Calculated properties

## Li₂YAlSeS₃ in Pm, #6, using the Li₂YScSeS₃ cell parameters
HSE results
calculated smallest direct gap: 2.532 eV

## PbGaAlO₄ in P4/nbm, #125
MACE-MPA-0 (machine-learned potential) results
remark: without LO-TO splitting
top optical phonon: 746 cm-1

## YBiO₂S in P3m1, #156, using the LaBiO₂S cell parameters
LC-ωPBE results
calculated smallest direct gap: 8.238 eV

## Ta₃Ir in Pm3̄n, #223
HSE results
bulk modulus: 265 GPa

## Cd₅MgS₄Te₂ in P3m1, #156
GGA-PBEsol results
energy of formation: -0.64 eV/atom

## Rb₂LiTlI₄ in P2/m, #10
r²SCAN results
remark: without LO-TO splitting
top optical phonon: 134 cm-1

## ordered Ga₀.₂₅Al₀.₇₅Sb₀.₇₅As₀.₂₅ in Pmm2, #25, ε_biax = -0.75% in the (100) plane
PBE0-1/3 results
calculated smallest direct gap: 2.389 eV
energy relative to the unstrained cell: 1.301 meV/atom
mean in-plane stress, positive in tension: -1.025 GPa

## Ta₂NbSi in Ama2, #40, ε_biax = -0.5% in the (010) plane
HSE03+SOC results
density of states within about 0.2 eV of the Fermi level: 0.898 states/eV per atom
energy relative to the unstrained cell: 0.784 meV/atom
mean in-plane stress, positive in tension: -1.487 GPa

## Cs₂PtF₄Cl₂ in I4/mmm, #139, +1% [001] uniaxial strain
WC results
volume: 21.2 Å³/atom

## indium(II) telluride (InTe) in R3m, #160
HSE06+D3(BJ) results
calculated band gap: 0.98 eV
measured: InTe (I4/mcm): band gap 0.22 eV (polycrystal, optical absorption)

## MgAg2SnSe4 in I-42m, -0.5% biaxial strain in the (100) plane
SevenNet-l3i5+D3(BJ) (machine-learned potential) results
remark: without LO-TO splitting
top optical phonon: 278 cm-1

## C38-type manganese aluminum germanide, +2% [001] uniaxial strain
r2SCAN+rVV10 results
net moment: 0.79 μB/atom
measured: unstrained MnAlGe (Cu2Sb type, P4/nmm): saturation moment per atom 0.567 μB

## SrRh2Ge2 in I4/mmm
PBEsol+SOC results
density of states within about 0.2 eV of the Fermi level: 0.312 states/eV per atom

## NbCo₂Pt in Fm3̄m, #225
RPA@PBEsol results
remark: doubtful: it includes the strain energy of another functional's geometry
energy of formation: -0.13 eV/atom

## ordered Hg₀.₇₅Zn₀.₂₅Se₀.₂₅Te₀.₇₅ in Pmm2, #25, ε_biax = +0.8% in the (001) plane
rev-vdW-DF2 results
energy relative to the unstrained cell: 0.344 meV/atom
mean in-plane stress, positive in tension: 0.280 GPa

## BaAuO2 in P63/mmc
GGA-PBEsol results
density of states within about 0.2 eV of the Fermi level: 1.450 states/eV per atom
shear modulus (Hill average): 10.89 GPa
Young's modulus (Hill average): 30.55 GPa
elastic constant C11: 64.63 GPa
elastic constant C12: 36.74 GPa
elastic constant C13: 45.63 GPa